Calculated properties

[HSE06@PBE] wurtzite ZnSe in P63mc: calculated energy band gap = 2.4 eV [experiment: band gap = 2.8 eV (wurtzite, 0 K, direct)]
[DFT (r2SCAN)] Si₂GeSn in Fmm2, -0.5% [010] uniaxial strain: E(ε) − E(0) = 0.180 meV atom⁻¹, uniaxial stress (tension positive) = -0.410 GPa
[DFT (r2SCAN)] NiZr₂ in I4/mcm: formation energy per atom = -0.3 eV/atom [experiment: formation enthalpy = -93.61 kJ/mol (298 K, direct synthesis calorimetry)]
[PET-OMat-S (machine-learned potential)] Al₂AsSb in P4̄m2, biaxial ε∥ = -1%, (001) plane (remark: without LO-TO splitting): highest Γ-point phonon frequency = 354 cm^-1
[PET-OMAD-S (machine-learned potential)] AlInP2 in P-4m2: polycrystalline transverse sound velocity = 3.026 km s⁻¹, θD from the mean sound velocity = 355.0 K
[DFT (PBE)] IrSn2 in Fm-3m (remark: doubtful): average band velocity magnitude at EF = 7.012 10⁵ m/s
[PET-OMAD-S (machine-learned potential)] InBNSb in R3m: VRH shear modulus G = 42.99 GPa, E_VRH = 112.2 GPa, elastic stiffness c11 = 173.7 GPa, elastic stiffness c12 = 61.52 GPa, elastic stiffness c13 = 47.37 GPa, elastic stiffness c33 = 201.1 GPa
[DFT (PBEsol)] AlBAs2 in P3m1: density = 4.301 g/cc, nearest-neighbor distance averaged over all atoms = 2.184 Å, cell parameter a = 3.661 Å, lattice parameter c = 6.241 Å, mean first-shell distance ⟨R⟩ for the As site = 2.238 Å
[DFT (PBEsol)] AgAl3 in Cmmm, on the lattice of CuAl3: nearest-neighbor distance averaged over all atoms = 2.724 Å, average distance from the Ag site to its 12 nearest neighbors = 2.752 Å
[DFT (PBEsol)] layered RhLiO₂: elastic stiffness c33 = 162.6 GPa, elastic stiffness c44 = 35.33 GPa, VRH Poisson's ratio = 0.328, longitudinal wave velocity of the polycrystalline aggregate = 5.616 km s⁻¹, polycrystalline transverse sound velocity = 2.844 km s⁻¹, θD from the mean sound velocity = 450.8 K
[DFT (PBEsol)] CdBeSSe in P3m1, (0001)-plane biaxial strain: -3.6%, cell clamped out of plane: E(ε) − E(0) = 23.97 meV atom⁻¹, mean biaxial stress (tension positive) = -5.378 GPa
[GFN1-xTB (tight binding)] fluorite-type CoSi₂ in Fm3̄m: average volume per atom = 14 Å^3/atom [experiment: volume = 12.87 Å³/atom (diffraction)]
[DFT-LDA] matlockite (PbFCl) in P4/nmm: average volume per atom = 19 Å^3/atom [experiment: volume = 20.31 Å³/atom (diffraction)]
[MACE-MPA-0 (machine-learned potential)] zinc-blende CdSe, -2.4% [001] uniaxial strain: E(ε) − E(0) = 0.988 meV atom⁻¹, uniaxial stress (tension positive) = -0.420 GPa
[GW (G0W0@PBE)] BN in F-43m, at 4 GPa: calculated energy band gap = 6.1 eV [experiment: BN (cubic, F-43m) at ambient pressure: band gap = 6.0 eV]
[GFN1-xTB (tight binding)] alpha-W, biaxial ε∥ = +2%, (111) plane: E(ε) − E(0) = 22.30 meV atom⁻¹, mean biaxial stress (tension positive) = 9.728 GPa